EAM (force field) gives CoNi2Al3 (space group P4/mmm) a volume of 11.5 Å³ per atom.
SevenNet-l3i5 (machine-learned potential) predicts that WMoO6 (space group P21) (+2% uniaxial strain along [100]) has a volume of 14.6 Å³ per atom.
SevenNet-l3i5 (machine-learned potential) predicts that ordered Sc$_{0.75}$In$_{0.25}$N (space group C2/m, monoclinic) (external pressure of 3 GPa) has a volume of 11.7 Å³ per atom.
Experimentally, Ba2N2Zn (I4/mmm) has a volume of 22.51 Å³/atom (diffraction). DFT-PBEsol predicts that Ba$_{2}$N$_{2}$Zn (space group I4/mmm, tetragonal) has a volume of 22.2 Å³ per atom.
DFT-r2SCAN gives Cl$_{6}$GaLiPd (space group P-31c, trigonal) a volume of 20.0 Å³ per atom.
Experimentally, unstrained GaSe (P63mc) has a volume of 24.41 Å³/atom (diffraction). r²SCAN+D3(BJ)-ATM predicts that δ-GaSe (space group P6$_{3}$mc, hexagonal) (biaxially strained by +2.4% in the (0001) plane) has a volume of 25.6 Å³ per atom.
DFT-PBEsol predicts that Cu$_{4}$Se$_{3}$Tl (space group P4/mmm, tetragonal) (-2% uniaxial strain parallel to [001]) has a volume of 18.5 Å³ per atom.
DFT-r2SCAN gives BCTa$_{4}$ (space group P4/nbm, tetragonal) a volume of 13.2 Å³ per atom.
DFT-PBE gives Nb$_{2}$ReTi (space group P2/m, monoclinic) (biaxially strained by -1.2% in the (001) plane) a volume of 16.5 Å³ per atom.
PW91 predicts that GeNi$_{2}$ (space group P6$_{3}$/mmc, hexagonal) has a volume of 12.0 Å³ per atom.
As measured, CdTe (F-43m) has a volume of 34.01 Å³/atom (diffraction). DFT-r2SCAN predicts that cinnabar-phase CdTe has a volume of 31.4 Å³ per atom.
MACE-MPA-0 (machine-learned potential) predicts that MoO$_{9}$W$_{2}$ (space group Cmmm, orthorhombic) (-0.75% uniaxial strain parallel to [001]) has a volume of 15.5 Å³ per atom.